Calculated properties

[DFT (PBE)] NdB6 in Pm-3m: formation energy per atom = -0.47 eV/atom; vs measured: formation enthalpy = -327 kJ/mol (at 298 K)
[rVV10] L12-ordered Mn3Ir: spin moment of manganese = 2.50 μB; vs measured: ordered moment = 2.6 μB (L12 (AuCu3 type), for Mn)
[vdW-DF3-opt2] KV4O10 in Cmcm (remark: without LO-TO splitting): highest optical phonon frequency at Γ = 1046 cm-1
[DFT (PBE)] B2 RuGa in Pm-3m, #221: lattice parameter a = 3.028 Å; vs measured: a = 3.01 Å (diffraction)
[AM05] fluorite thorium dioxide: bulk modulus K = 198 GPa; vs measured: bulk modulus = 198 GPa (high-pressure experiment)
[B3LYP] Al1 H1 Li1 O5 P1 in P-1, #2: cell volume per atom = 9.1 A^3/atom; vs measured: volume = 8.90 Å³/atom (diffraction)
[G0W0 from PBE] Bi3 Cl1 O4 in C2/c, #15, on the r2SCAN structure: calculated direct band gap = 3.85 eV
[DFT (r2SCAN)] cubic Hf3N4 in I-43d: shear modulus (isotropic average) = 117 GPa, polycrystalline elastic modulus E = 297 GPa, isotropic Poisson's ratio = 0.271, C11 = 402 GPa, C12 = 124 GPa, C13 = 124 GPa
[LC-ωPBE] wurtzite magnesium telluride, on the r2SCAN+rVV10 structure: calculated E_g = 7.91 eV; vs measured: band gap = 3.49 eV (β, wurtzite, direct)
[vdW-DF-cx] In(OH)3 (indium hydroxide) in R-3, #148: calculated E_g = 2.90 eV; vs measured: In(OH)3 (Im-3): band gap = 5.15 eV
[LAK] Cd1 Se4 Sn1 Tl2 in I-42m, #121, on the r2SCAN+rVV10 structure: calculated E_g = 1.28 eV; vs measured: band gap = 1.39 eV (optical)
[HSEsol] chalcopyrite ZnGeP2 in I-42d: calculated E_g = 1.80 eV; vs measured: band gap = 2.0 eV (single crystal, absorption edge and electroreflectance)